First-principles data

MACE-MPA-0 (machine-learned potential) gives GaNb [Cmcm] a volume per atom of 16.3 Å^3/atom.
DFT (PBEsol) predicts that ZnZr2Mg2 [I4/mmm] has a volume per atom of 20.1 Å^3/atom.
PET-OMat-S (machine-learned potential) gives Sr4SbCl5 [Immm] a volume per atom of 33.4 Å^3/atom.
r2SCAN meta-GGA predicts that BaSiP2O8 [C2/m] (-2% uniaxial strain along [010]) has a volume per atom of 12.5 Å^3/atom.
HISS predicts that CsCl-type RuV (-3% equibiaxial strain in (111)) has a volume per atom of 12.8 Å^3/atom. In experiments on unstrained RuV (Pm-3m), the volume is 13.37 Å³/atom (diffraction).
HSE06 hybrid DFT predicts that Nb6Pt3CuNi2 [C2/m] has a volume per atom of 15.1 Å^3/atom.
PET-OMAD-S+D3(BJ) (machine-learned potential) gives BeZn3Te4 [I-42m] (-1% biaxial strain in the (001) plane) a volume per atom of 25.2 Å^3/atom.
r2SCAN+D3(BJ) gives ordered Hf0.5Ti0.5S3 [Pm] a volume per atom of 19.4 Å^3/atom.
r2SCAN meta-GGA predicts that AlGaBAs3 [P3m1] (-3% equibiaxial strain in (0001)) has a volume per atom of 18.9 Å^3/atom.
HSE06 hybrid DFT gives ordered PbS0.2Te0.8 [R3m] a volume per atom of 43.7 Å^3/atom.
HSE06 hybrid DFT gives BiScSe3 [P21/m] a volume per atom of 28.7 Å^3/atom.
r2SCAN meta-GGA predicts that NbSrSbO6 [P312] has a volume per atom of 14.6 Å^3/atom.